Q: What does rev-vdW-DF2 give for ordered PbS0.375Se0.125Te0.5 (space group R-3m)?
A: The theoretical band gap is 0.5 eV.

Task: estimate the r2SCAN+D4 result for ordered In0.5Ga0.25Al0.25P (space group Amm2).
Answer: theoretical band gap 1.5 eV
Measurements on In0.5Ga0.25Al0.25P (alloy, F-43m) find a band gap of 2.25 eV (disordered alloy, at direct-indirect crossover composition).

Q: What does HSE give for Sc3AlN4 (space group Cmmm) (-1.5% biaxial strain in the (001) plane, other dimensions held)?
A: The theoretical band gap is 1.2 eV.

Task: estimate the r²SCAN result for BC3Ti4 (space group Cm).
Answer: theoretical band gap 0.0 eV

Q: What does LDA (VWN) give for F6HfHg (space group R-3)?
A: The theoretical band gap is 3.5 eV.

Task: estimate the HSE result for magnesium carbodiimide (MgCN2) (space group R-3m) (-1% biaxial strain in the (0001) plane).
Answer: theoretical band gap 5.0 eV

Task: estimate the HSE result for AgCd2InSe4 (space group I-42m).
Answer: theoretical band gap 1.2 eV

Q: What does rVV10 give for ordered GaAlTe2.5S0.5 (space group Cm)?
A: The theoretical band gap is 0.4 eV.

Task: estimate the HSE result for fluorite-type magnesium difluoride (space group Fm-3m).
Answer: theoretical band gap 8.7 eV
When MgF2 (P42/mnm) is measured, the band gap is 12.4 eV (reflectance).

Q: What does rev-vdW-DF2 give for SrAg2GaIn (space group Imm2)?
A: The theoretical band gap is 0.0 eV.

Q: What does HSEsol give for AgGaHg2Te4 (space group I-42m) (+2.4% biaxial strain in the (001) plane)?
A: The theoretical band gap is 0.5 eV.

Task: estimate the r²SCAN result for IrScSi3 (space group I4mm).
Answer: theoretical band gap 0.0 eV